Simulation summary

## HfPtS₄ (No. 164), biaxial ε∥ = +2%, (0001) plane
optB88-vdW results
volume: 21 Å³ per atom

## Cu₂Au₂Ag (No. 15)
HSE06 results
volume: 15 Å³ per atom

## Mg₂SrBr₆ (No. 189)
PBEsol results
volume: 26 Å³ per atom

## In₆NP₄As (No. 156)
r²SCAN+D4 results
volume: 24 Å³ per atom

## 1T-NbSe2 (P-3m1), +0.75% uniaxial strain along [1-100]
HSE06+D3(BJ) results
volume: 20 Å³ per atom
measured: unstrained NbSe2 (P-6m2): volume = 22.24 Å³/atom (diffraction)

## Sc₂GeS (No. 166)
HSE06 results
volume: 19 Å³ per atom

## TaTi2InB (P4/mmm)
PET-OMat-S (machine-learned potential) results
volume: 16 Å³ per atom

## BaIn₃Bi (No. 42)
PBEsol results
volume: 32 Å³ per atom

## Hf₂O (No. 164)
N12 results
volume: 15 Å³ per atom

## KRbLaBiSe4 (P2/m)
r²SCAN+D3(BJ)-ATM results
volume: 32 Å³ per atom

## Ba₂Mn₃As₂O₂ (No. 119)
PBEsol results
volume: 18 Å³ per atom

## MgCd₃ (No. 221)
r2SCAN results
volume: 21 Å³ per atom
measured: MgCd3 (P63/mmc): volume = 21.22 Å³/atom (diffraction)

## ScInZnSe₃ (No. 63), biaxial ε∥ = +2%, (010) plane
r2SCAN results
volume: 25 Å³ per atom

## Hf₂ZrGa₃Al₆ (No. 69)
HISS results
volume: 17 Å³ per atom

## Zn₄SiGeO₈ (No. 216)
PBEsol results
volume: 10 Å³ per atom

## CuAu-ordered CuInS2 (P-4m2), +1.5% biaxial strain in the (110) plane
LDA results
volume: 20 Å³ per atom
measured: unstrained CuInS2 (I-42d): volume = 21.22 Å³/atom (diffraction)